Simulation summary

| compound | space group | observed | theory | volume [Å³/atom] |
|---|---|---|---|---|
| wurtzite OZn | #186 | volume = 11.90 Å³/atom (293 K, diffraction) | GGA-PBE | 12.4 |